Cu in Fm-3m, Si-B pair (Si on Cu's site and interstitial B), 108-site supercell, 4.05 Å apart, sharing 1 host neighbour, B beside 6 Cu | DFT-r2SCAN | change in relaxation volume upon pair formation: -0.3 Å³ | largest shift in position of any host atom: 0.17 Å | q_Bader(Si): 0.11 e | minimum Si-Cu distance: 2.45 Å | off-center displacement of Si: 0.05 Å | q_Bader(B): -0.26 e
the aqueous cleavage of the Si-Cl bond of Si(OSiH3)3-Cl (a cluster model of SiO2 with leftover Cl) by water (helped by HF), 3 further explicit waters, etchant at 1 mol/L, an alternative to the lowest path found, direct path with no adduct | LC-ωPBE-D3(BJ)/SMD//B3LYP-D4 (remark: this method missed its lab check) | maximum Gibbs energy rise from the reactants or any minimum to a later transition state at 25 °C: 63.2 kJ mol⁻¹
lanthanum–cerium co-doped tetragonal HfO2 (P42/nmc), on 6.25% and 3.12% of cation sites respectively, with 1.56% of O sites vacant as compensation, relaxed lattice parameters and positions (zero stress), one Hf29La2CeO63 SQS, no configurational averaging | DFT (LDA) (remark: the same calculation in r2SCAN+rVV10 missed its lab check; the tetragonal cell is distorted, and is tetragonal only on average) | energy referenced to the polar Pca21 structure: -2.5 meV per formula unit
α-Al2O3, carbon-oxygen pair (C_Al–O_i), lowest-energy configuration for each charge state | DD-r2SCAN (remark: not checked against measurements) | relaxation volume of the defect with charge +1, electron chemical potential at the VBM: 9.0 Å³ | relaxation volume ΔV_rel of the +1 charge state, Fermi energy at the conduction band edge: 17.0 Å³ | ∂E^f/∂ε_biax, (001) plane, tensile ε > 0, q = +1, EF = VBM: -268 meV/% | strain derivative of the defect formation energy for uniaxial stress along [100] (tensile strain positive), charge state +1, EF at the VBM, minimum over defect orientations: -131 meV/% | max. dE_f/dε over orientations (uniaxial stress ∥ [100], tensile ε > 0, q = +1, EF = E_VBM): -72 meV/%
the gas-phase dissociative electron attachment e⁻ + ZnHBr → ZnBr⁻ + H | CCSD(T)//ωB97X-D3(BJ) (remark: not checked against measurements) | thermochemical threshold at 0 K: 1.13 eV
orthorhombic Ti4Sr5O13 in Ccce, No. 68 | HSE06 on r2SCAN+rVV10 geometries | calculated band gap: 3.4 eV; vs experiment: Ti4Sr5O13 (I4/mmm): band gap = 3.37 eV (film, 48.4 nm, in the basal plane, ellipsometry and reflectivity)
Si(111) covered by 1 ML H (one per top Si atom), etch step (*Si)GeI3 + H(g) → *Si• + GeHI3(g) (H• breaking the last Ge-Si back bond, from the Ge side), simulation cell with a 1.15 nm² cross-section parallel to the surface | HSE06-D3(BJ)//r2SCAN+rVV10 (remark: this method missed its lab check on barriers; its electronic state is in doubt; semilocal DFT tends to lower or remove radicals' barriers) | ETS − E_products(ads): 1.02 eV | overall barrier including desorption (largest rise from any state to a later one): 0.72 eV
hexagonal Ag5Ba in P6/mmm, No. 191, r²SCAN geometry | PBEsol + Boltzmann transport with a constant mean free path (remark: the same calculation in r2SCAN missed its lab check; a component's sign depends on the scattering that is assumed; so anisotropic that a polycrystal's value can lie far from the mean) | ordinary RH at 295 K (H ∥ a, low-field limit, negative if electron-like): -1.74 ×10⁻¹⁰ m³/C | ordinary part of the weak-field Hall coefficient at 295 K for H//c (RH < 0 if electron-like): -5.55 ×10⁻¹⁰ m³/C | direction-averaged ordinary low-field Hall coefficient RH at 295 K (negative for electrons): -3.01 ×10⁻¹⁰ m³/C
a-Ga2O3, O atom (bonded to 3 Ga; 2.93 Å from the defect) at interstitial H (charge +1; as a hydroxyl; nearest metals Ga at 2.3 Å, Ga at 2.6 Å, Ga at 2.7 Å, Ga at 2.8 Å and Ga at 2.9 Å) | HSE06 on r2SCAN geometries (remark: such values missed their lab check; a learned potential made the glass; includes a lasting rearrangement of the glass; the sign means little, as η is near 1) | C_Q(¹⁷O): 5.34 MHz
bare, unpassivated (110) RuAl, Ta atom (bonded to 5 N, and to 2 Al of the surface) of intact adsorbed Ta(NMe2)5, coverage 1.00 × 10¹⁴ cm⁻² | RPBE ΔSCF on r2SCAN+rVV10 geometries (remark: not checked against measurements; at best metastable, as a reacted form is lower; less sure for a transition metal in a compound) | core-level Ta 4f7/2 binding-energy shift (relative to Ta bonded to 5 N in gaseous Ta(NMe2)5, after adding the adsorbate-free surface's work function): -0.27 eV
gas-phase reaction InH2(SiH3) → InH(SiH3) + H | a collision-limit estimate on ωB97M(2)//PBE0-D3(BJ) (remark: not checked against measurements) | log10 k∞ (s⁻¹), upper bound, 200 °C: -16.7 | log10 k∞ (s⁻¹), upper bound, 300 °C: -11.0 | log10 k∞ (s⁻¹), upper bound, 400 °C: -7.0
a rearranged form of amorphous SiO2 with free OH, after adsorbing 4.1 HF per nm², 1.45 nm² cell | RPBE//r2SCAN+rVV10 (remark: a rebuilt layer, which a real surface needn't reach; one patch of a glass that a learned potential made) | change in the vacuum level from the unmodified surface, with potentials aligned deep in the slab: 0.15 eV
slab model of the tetragonal HfO2 (101) surface (P42/nmc, free-standing, 3 cation layers), both surfaces with 4 × (2 F in place of one O) per 45 Å² cell each, indexed to a 3.6 Å × 3.6 Å × 5.2 Å cell | r2SCAN+rVV10 (remark: not checked against measurements; it may have no barrier to the lower form; only metastable) | effective coordination number (ECN) in cation layer 1 from the surface, top and bottom averaged: 6.5 | effective coordination number (ECN) in cation layer 2 from the surface, top and bottom averaged: 7.2
Cl-terminated Si0.5Ge0.5(001)-(2×1), pseudomorphically strained to Si (−2.0%), reaction SiCl2(g) + Cl* → SiCl3* (insertion in a surface bond) at a surface Si atom, cell cross-section 2.36 nm² parallel to the surface | transition-state theory on r2SCAN+rVV10 (remark: not checked against measurements; one random arrangement of the alloy) | lg(k/s⁻¹), adsorbed state → TS, at 800 °C: 10.0
wurtzite AlN with In on 16.7% of the cation sites and Gd on 16.7% of the cation sites, stress-free, one quasi-random Al32In8Gd8N48 cell | DFT-HSE06 | piezoelectrically stiffened longitudinal sound velocity along the c axis: 7.62 km s⁻¹
isolated Ru atom on suspended defect-free single-layer h-BN, strained 4% biaxially in tension, transition state for permeation through the layer | r2SCAN+rVV10 | vertical distance from the sheet midplane: 0.00 Å | QTAIM charge of Ru: 0.28 e | local magnetic moment on the Ru atom from Hirshfeld partitioning: 1.48 Bohr magnetons | total magnetic moment: 2 Bohr magnetons | shortest Ru-B distance: 1.90 Å | shortest Ru-N distance: 1.95 Å
F + Cl system (two neutral atoms in free space), state: lowest found, energy reference: free atoms | scalar-relativistic r2SCAN (remark: not checked against measurements) | V(r = 0.1 Å): 11319.8 eV | V(r = 0.125 Å): 7948.3 eV | V(r = 0.15 Å): 5868.6 eV | V(r = 0.2 Å): 3477.2 eV | V(r = 0.25 Å): 2191.4 eV | V(r = 0.3 Å): 1450.3 eV
bare Ta(110), surface Ta atom (bonded to 10 Ta, and to O of the adsorbate; level with the adsorbate-free surface's top heavy atom; one of 3 alike) beside reacted acetic acid (split into C2H3O (on Ta) and OH (on Ta)), coverage 0.81 per nm² | r2SCAN on r2SCAN+rVV10 geometries (remark: other products may be lower) | atoms-in-molecules (AIM) charge on Ta in the ground state: 0.14 e | net Bader charge of the core-ionized tantalum atom, core-hole charge included: -0.54 e | highest minus lowest initial-state Ta 4f7/2 core-level shift (CLS) among like atoms: 0.30 eV
ferroelectric orthorhombic ZrO2, silicon at an interstitial site (Si_i), best-case growth conditions for incorporation, μ_Si = -0.07 eV with the elemental standard state as zero | r2SCAN with HSE06 band edges (remark: a lower state may be missing; not checked against measurements) | formation energy in the +3 charge state with the Fermi level at the valence band maximum: -6.01 eV | formation energy in the +2 charge state with the Fermi level at the valence band maximum: -2.53 eV | formation energy in the +1 charge state with the Fermi level at the valence band maximum: 1.75 eV | formation energy in the 0 charge state with the Fermi level at the valence band maximum: 5.85 eV
gas-phase reaction NbF5(OH2) → NbF5 + H2O | CCSD(T)//PBE0-D3(BJ) (remark: not checked against measurements) | BDE_298: 81.3 kJ mol⁻¹
reaction Rh(acac)(CO)2* → Rh(CO)2* + acac* on Rh(111) precovered with 10.2 Si per nm², 1.57 nm² cell, acac: acetylacetonate | r2SCAN+rVV10//rev-vdW-DF2 (remark: the same calculation in rev-vdW-DF2 missed its lab check on clean surfaces' barriers; the slab's lower magnetic state isn't used) | activation barrier relative to the adsorbed reactant: 0.37 eV | energy of the activated complex relative to the reactant in the gas phase: -3.32 eV
clean ruthenium (0001) surface, reaction Hf(NMe2)4 → C8H23HfN4* + H* (by C-H scission; Hf(NMe2)4 = tetrakis(dimethylamido)hafnium) at a full inhibitor layer of 2,2,6,6-tetramethyl-3,5-heptanedione (enol) (bound by Hthd → C11H19O2* + ½ H2; 1.9 per nm²), less one molecule per cell,, at a gas pressure of 10 Pa, in a 1.57 nm² simulation cell | transition-state theory on rev-vdW-DF2//r2SCAN+rVV10 (remark: not checked against measurements; with estimated vibrations) | kB T² d ln k/dT for the reaction from the adsorbed state at 250 °C: 0.35 eV | log10 of the rate constant from the adsorbed state in s⁻¹ at 250 °C: 9.7 | common logarithm of the rate coefficient for the reverse process (per second) at 250 °C: 9.2 | log10 of the reaction probability at 250 °C: -4.2
cubic Mo in Im-3m, No. 229, [-1-11] shear on (112) at fixed hydrostatic p = 4 GPa, other σij relaxed, σ and ε taken with respect to the unsheared state at p | DFT-r2SCAN | strain enthalpy ΔH at shear strain γ = 19.2%: 214.0 meV atom⁻¹ | strain enthalpy ΔH at shear strain γ = 21%: 243.2 meV atom⁻¹
pseudomorphic Rh on Ni(110) | r2SCAN+rVV10 (remark: this method missed its lab check on wetting) | film growth energy per atom for ML 1 with unstrained bulk metal as the reference (negative sign = wetting): 0.14 eV | ΔE per atom for adding monolayer 2 from unstrained bulk metal: 0.48 eV | ΔE per atom for adding monolayer 3 from unstrained bulk metal: 0.33 eV | γ(1 ML/substrate) − γ(bare substrate), with μ_metal = E_bulk: 0.27 J m⁻² | first-layer binding energy per atom with respect to isolated gas-phase atoms (positive if bound): 5.64 eV | energy change per atom on swapping the first monolayer with the substrate's outermost layer: -0.05 eV
gas-phase dissociation Mo(NtBu)2(NH2) → Mo(NtBu)2 + NH2 | PBE0-D3(BJ)//ωB97X-D3(BJ) (remark: not checked against measurements; a ground state's spin is unsure) | BDE at 0 K: 3.98 eV
orthorhombic In2RhLa in Cmcm, No. 63, r²SCAN meta-GGA geometry, axes labelled b, c, a from longest to shortest | r2SCAN + SOC + Boltzmann transport with a constant mean free path (remark: not checked against measurements) | orbital contribution to the transverse MR ratio (3-axis avg., B·λ = 100 T·nm): 2.1 % | orbital contribution to the transverse MR ratio (3-axis avg., B·λ = 1000 T·nm): 46 % | orbital LMR at B × MFP = 100 T nm (mean of three axes): 0.68 % | orbital LMR at B × MFP = 1000 T nm (mean of three axes): 18 %
a-InGaZnO4 with OH coverage of 6.9 nm⁻², N atom (bonded to 2 C and Si, and to Ga of the surface) of intact adsorbed SiH(NMe2)3, coverage 0.86 × 10¹⁴ cm⁻² | r2SCAN ΔSCF on r2SCAN+rVV10 geometries (remark: its lab check passed, but had no case like this; one small patch, and a learned potential made the glass; the surface is metastable, as it has a lower form; at best metastable, as a reacted form is lower) | BE(N 1s) relative to E_vac of the surface prior to adsorption (single-line experimental calibration): 404.10 eV
the 180° domain wall on (010) in polar orthorhombic (Pca21) Hf0.929La0.036Ta0.036O2, with the tetragonal pattern reversed and the polar layers in register, which is locally Pbca, one random arrangement of 168 sites | r2SCAN on r2SCAN+rVV10 geometries (remark: not checked against measurements; its three steps pass no Ta) | mean barrier for the wall to move one step, held flat (with oxygen crossing the cation plane): 297 mJ/m²
regular Si-N bond near the interface of Si3N4 on the polar faces of GaN, 1.1 Å into the amorphous Si3N4 from interface 2, the N face, (000-1), of GaN against Si3N4, total charge 0, reaction: Si-N + H2O → Si-OH + H-N | r2SCAN+rVV10 (remark: one path at one site in one model; the bonds that change differ from those named; an end point may not be fully relaxed; may include a change elsewhere in the stack; more than one step, with one saddle converged; not checked against measurements) | transition-state energy relative to the isolated neutral site and gas-phase H2O: 1.21 eV
gaseous GaF3(SMe2), name: (dimethyl sulfide)trifluorogallium | ωB97M-V//ωB97X-D3(BJ) (remark: not checked against measurements; spin-contaminated) | vertical detachment energy of the anion (weakly bound fragments): 4.93 eV
the reaction CHCHO* → C2H2* + O* on Ir(211) | harmonic transition-state theory on r2SCAN+rVV10//rev-vdW-DF2 (remark: the same calculation in rev-vdW-DF2 missed its lab check on barriers) | lg(k_fwd/s⁻¹) at 200 °C: 3.4 | lg(k_fwd/s⁻¹) at 300 °C: 5.0 | lg(k_fwd/s⁻¹) at 400 °C: 6.1 | log10 kb (s⁻¹ per site, unit coverages) at 300 °C: -2.4
the gas-phase ligand exchange TaI5 + Al(CH3)3 → Ta(CH3)I4 + Al(CH3)2I | PW6B95-D3(BJ)//ωB97X-D3(BJ) (remark: not checked against measurements) | ΔH of reaction at 298 K: -25.7 kJ mol⁻¹